According to PET-OMAD-S (machine-learned potential), YAl2GaN4 in I4/mmm has a G_Hill of 56.86 GPa, an E_Hill of 155.3 GPa, an elastic stiffness constant C11 of 301.4 GPa, an elastic stiffness constant C12 of 79.62 GPa, an elastic stiffness constant C13 of 139.9 GPa and an elastic stiffness constant C33 of 477.8 GPa. At the PBE level, monoclinic Ni3PtGeSi3 in Pm (ε_[010] = +2.4%, uniaxial) shows an electronic density of states near the Fermi level (within about 0.2 eV) of 0.292 states/eV per atom. According to rVV10, cubic GeS in F-43m has an electronic density of states near the Fermi level (within about 0.4 eV) of 0.189 states/eV per atom and an E − E_rocksalt of 268.0 meV atom⁻¹. At the SevenNet-l3i5 (machine-learned potential) level, trigonal AlGaCu2O4 in P-3m1 (under biaxial strain of +2.4% in the (0001) plane) shows a strain energy per atom of 10.15 meV atom⁻¹ and an average in-plane normal stress (+ tensile, − compressive) of 6.046 GPa. At the r2SCAN level, monoclinic Al3Y2B3N8 in Pm shows a harmonic mean of the directional hole effective masses of 1.525 m₀. According to r2SCAN, monoclinic Ge5Si7 in Cm (remark: doubtful) has a CBM effective mass of 0.28 m₀. At the GLLB-SC level, tetragonal AlIn2As3 in I-4m2 shows a CBM effective mass of 0.04 m₀. At the PBE+U level, monoclinic Cr2PbLiF9 in C2/c shows a magnetization M of 0.0 μB/atom. At the PBE level, orthorhombic VAlNa4O6 in F222 shows a formation enthalpy of -2.1 eV per atom. According to PBEsol, Na2S3 in Cmc21 has a formation enthalpy of -0.7 eV per atom. In the lab, Na2S3 (phase not stated) shows a formation enthalpy of -103.4 kcal/mol (298 K). At the PBE+D3(BJ) level, monoclinic Se5S in C2 shows a CBM effective mass of 0.13 m₀. According to PW91, cubic AlLa3B in Pm-3m (same cell size and shape as La3AlC) has a theoretical VBM–CBM gap of 0.0 eV. At the PBE level, monoclinic SnSi3CGe3 in Cm shows a formation enthalpy of 0.2 eV per atom. At the HSE06@PBE level, rhombohedral ordered Ga0.5Al1.5O3 in R-3 (under biaxial strain of -2% in the (0001) plane) shows a theoretical VBM–CBM gap of 6.8 eV. Experimentally, Ga0.5Al1.5O3 (alloy, R-3c) has a band gap of 7.88 eV (film, XPS energy-loss onset). At the PBEsol level, tetragonal PbK2F4 in I4/mmm shows a CBM effective mass of 1.04 m₀. According to LDA, trigonal AlCuAg in P3m1 (under 9 GPa) has a mean atomic volume of 13 Å³ per atom. At the LDA level, rhombohedral FeNaO2 in R-3m (ε_[0001] = +1.6%, uniaxial) shows a magnetization M of 0.2 μB/atom. At the r2SCAN level, β′-MoO3 in P21/c shows a theoretical VBM–CBM gap of 2.0 eV. Measurements on MoO3 (orthorhombic alpha-MoO3, Pnma) find a band gap of 3.2 eV. According to PBE+D3, monoclinic GaInO3 in Cm (ε_[010] = +3%, uniaxial) has a harmonic mean of the directional hole effective masses of 2.606 m₀, a strain energy per atom of 6.504 meV atom⁻¹ and a uniaxial normal stress (compression negative) of 5.458 GPa. According to PET-OMat-S (machine-learned potential), hexagonal TaN in P6_3mc has a Debye temperature from elastic constants of 131.8 K. At the PBE level, GeCo in Pm-3m (spins ferromagnetic) shows a theoretical VBM–CBM gap of 0.0 eV. Experimentally, GeCo (P213) has a band gap of 0 eV (metallic, no gap). According to SevenNet-l3i5 (machine-learned potential), tetragonal SnPbCa2O6 in P4/mmm has a lowest zone-center optical phonon frequency (negative if imaginary) of -178.4 1/cm. According to PBE+U, orthorhombic MoNi6Ba4O16 in Fmm2 has a formation enthalpy of -1.8 eV per atom. According to PW91, orthorhombic GeSi2O6 in C222 (remark: doubtful: it includes the strain energy of another functional's geometry) has a formation enthalpy of -2.4 eV per atom. According to MACE-MPA-0+D3(BJ) (machine-learned potential), orthorhombic Zn3CaO4 in Amm2 (under biaxial strain of +2% in the (010) plane) has a mean atomic volume of 14 Å³ per atom. At the PBEsol level, tetragonal TiS2 in I-42d (under 1.5 GPa) shows a CBM effective mass of 1.26 m₀. When TiS2 (C6 (CdI2 type), P-3m1) is measured, the electron mass is 1.5 m_e (9e+20 carriers per cm³, 298 K, n-type, slightly Ti-rich). According to r2SCAN+D3(BJ), orthorhombic Cs2S3 in Cmc2_1 (remark: doubtful: it includes the strain energy of another functional's geometry) has a formation enthalpy of -1.1 eV per atom. At the LDA level, Ti4CN in I-4m2 (+2% uniaxial strain along [100]) shows a theoretical VBM–CBM gap of 0.0 eV. At the LDA level, cubic WNa2O4 in Fd-3m (-4.5% [111] uniaxial strain, lateral dimensions fixed) (remark: doubtful) shows a harmonic mean of the directional hole effective masses of 3.972 m₀. According to r2SCAN, monoclinic CrNaO2 in C2/m has a CBM effective mass of 1.17 m₀. According to LAK, tetragonal ordered InP0.5As0.5 in P-4m2 (under biaxial strain of +3% in the (001) plane) (remark: without LO-TO splitting) has an ω_max(Γ) of 278 1/cm. At the GFN1-xTB (tight binding) level, orthorhombic ordered Sn0.25Si0.75 in Fmm2 (under biaxial strain of +1.5% in the (010) plane) shows a strain energy per atom of 3.816 meV atom⁻¹ and an average in-plane normal stress (+ tensile, − compressive) of 1.594 GPa.